crystal	space group	case	theory	remark	result	experimental value
Os4Ir28Be16Ga16C	I4mm	no spin	r2SCAN	-	average volume per atom 12 Å³/atom	-
B<sub>4</sub>BaSe<sub>7</sub>	Pmn2<sub>1</sub>, No. 31	-	HSE06	-	computed E<sub>g</sub> (direct) 3.06 eV; computed band gap in the presence of spin-orbit coupling 2.95 eV	-
CaIn<sub>4</sub>Ni	Cmcm, No. 63	without spin polarization	r²SCAN+rVV10	-	ΔH<sub>f</sub> -0.4 eV per atom	-
BF<sub>7</sub>Sn<sub>2</sub>	P2<sub>1</sub>/c, No. 14	-	G0W0 with spin-orbit coupling	-	computed band gap 7.4 eV	-
CuRbSe<sub>4</sub>	P2<sub>1</sub>2<sub>1</sub>2<sub>1</sub>, No. 19	-	r2SCAN	-	net magnetic moment μ 0.0 μB per atom	-
(11-20)-oriented AsBBaO<sub>5</sub> surface	P3<sub>1</sub>21, No. 152	-	r2SCAN	-	surface energy σ 0.6 J/m2	-
olivine-type CaGeMnO<sub>4</sub>	-	gap: HSE06, wavelength: 589, thickness: 500	r²SCAN+U with independent particles and HSE06's gap, at long wavelengths	-	long-wavelength refractive index (IPA) 1.78; static birefringence Δn (IPA) 0.058	-
Nb<sub>7</sub>O<sub>32</sub>RuSi<sub>8</sub>	I-42m, No. 121	-	PBEsol	-	net magnetic moment μ 0.0 μB per atom	-
C<sub>6</sub>Ca<sub>3</sub>Fe<sub>2</sub>MgO<sub>18</sub>	P-1, No. 2	-	r²SCAN+U	-	shear modulus of elasticity 38 GPa; tensile modulus 101 GPa	-
melilite-type MgO<sub>7</sub>Si<sub>2</sub>Sr<sub>2</sub>	-	-	HSE06	-	computed band gap 6.3 eV	optical gap = 7.0 eV (roughly, between 10 K and room temperature, from the excitation spectra of Eu²⁺)
Ta11InSi24	C2	-	r2SCAN	-	compression modulus 182 GPa	-
B20 PtAl	P213	(100) surface	r2SCAN	-	surface energy σ 1.6 J/m2	-
AlTeY<sub>2</sub>	Cmcm, No. 63	Vac<sub>Al</sub><sup>0</sup> defect	r2SCAN	-	change in total supercell magnetisation on introducing a vacancy 0.00 Bohr magnetons	-
(111)-oriented O<sub>4</sub>PbZr surface	P2/c, No. 13	on: cation	r2SCAN	with the H2O split	E<sub>ads</sub>(H<sub>2</sub>O) on a metal or metalloid ion -1.62 eV; E<sub>ads</sub>(H<sub>2</sub>O) − E<sub>ads</sub>(NH<sub>3</sub>) on a metal or metalloid ion 0.00 eV	-
Ba<sub>4</sub>CdO<sub>16</sub>Sn<sub>11</sub>	Pm, No. 6	-	r²SCANh	-	ΔH<sub>f</sub> -1.8 eV per atom	-
Co<sub>8</sub>Fe<sub>4</sub>Ga<sub>3</sub>Si	R-3m, No. 166	-	r2SCAN	-	ΔH<sub>f</sub> -0.3 eV per atom	-